Calculated properties

compound  symmetry  method  volume [Å³ per atom]  measured
ScInS₂  R3̄m  DFT-r2SCAN  22.7  -
Ac₂SbTe  R3̄m  DFT-r2SCAN  38.6  -
Ba₂WO₅  Pnma  DFT-r2SCAN  15.3  -
wurtzite AlN  P63mc  DFT-r2SCAN  10.4  volume = 10.43 Å³/atom (diffraction)